Simulation summary

r2SCAN+rVV10 run on AgCuPd₂(102) slab (P4/mmm) finished: electron work function = 5.00 eV
derived from the study of a defect (r2SCAN, against HSE06's band edges), and from the study of self-trapping (r2SCAN, with the carrier's self-interaction removed) run on HfBa₂O₄ (I4/mmm) finished: energy change on substituting a proton for a hole = -1.16 eV
r2SCAN run on Re₄Mo₂V₃N₈(010) slab (Pmn2₁) finished: γ_surf = 2.22 J/m^2
HSE06 run on CaSe (R-3m) finished: theoretical electronic band gap = 3.12 eV [measured: CaSe (Fm-3m): band gap = 3.85 eV]
r2SCAN run on Ni₃La₂Ge₅ (Ibam) finished: modulus of rigidity (G) = 59 GPa, Young's modulus = 151 GPa
r2SCAN+rVV10 run on NbLi₃Se₄ (Pna2₁) finished: theoretical density = 3.66 g/cm3, energy of cohesion = 3.93 eV atom⁻¹
r2SCAN run on Zr₆In₄C₃H₂ (P-3m1) finished: equilibrium crystal shape (ECS) elongation = 1, ECS flatness = 1.84, surface area fraction of the dominant form on the equilibrium crystal shape = 49 %, average surface energy of the equilibrium crystal shape = 1.13 J/m^2, energy of formation of a 5 nm nanocrystal = -0.554 eV atom⁻¹, equilibrium morphology sphericity = 0.81
r2SCAN run on Fe₆MoSb₄ (I4mm) finished: E_f = 0.22 eV atom⁻¹
r2SCAN run on Hf₁₅LaCa₁₅AsO₄₈ (P1) finished: modulus of rigidity (G) = 93 GPa, Young's modulus = 233 GPa
HSE06 without dispersion (on r2SCAN+rVV10's structures) run on NiZnP₂S₆ (P2₁), scheme: MBD-FI, parts: layers finished: E_exf (HSE06, no dispersion) = -2.6 meV/Å²
r2SCAN+rVV10 run on Na₂SiAs₂ (Ibam) finished: average surface energy of the equilibrium crystal shape = 0.48 J/m^2, surface area fraction of the dominant form on the equilibrium crystal shape = 31 %, ECS flatness = 1.12, equilibrium crystal shape (ECS) elongation = 1.34, equilibrium morphology sphericity = 0.92, energy of formation of a 5 nm nanocrystal = -0.375 eV atom⁻¹
DD-RSH-CAM with spin-orbit coupling run on cubic perovskite SrGeO₃ finished: theoretical electronic band gap = 3.23 eV [measured: band gap = 2.8 eV (cubic perovskite)]